{"formula": "Li2CdCl4", "sg": "No. 65", "xc": "r²SCAN+rVV10", "density [g/cm³]": 3.15, "energy above competing phases [meV/atom]": 15, "cohesive energy [eV/atom]": 3.21}
{"formula": "lithium monosilicide", "sg": "No. 123", "xc": "r2SCAN meta-GGA", "formation energy [eV per atom]": -0.14, "experiment": "LiSi (I41/a): formation enthalpy = -0.1897 eV/atom (powder, 298 K)"}
{"formula": "Fe6AlSi", "sg": "No. 123", "xc": "r2SCAN meta-GGA", "largest atomic moment [μB]": 2.64, "magnetisation [T]": 1.44, "experiment": "Fe3Al0.5Si0.5 (alloy, Fm-3m): saturation moment per atom = 1.18 μB (spontaneous magnetisation at 300 K, vibrating sample magnetometer)"}
{"formula": "Ca2PH", "sg": "No. 166", "xc": "r²SCAN+rVV10", "formation energy [eV per atom]": -0.97}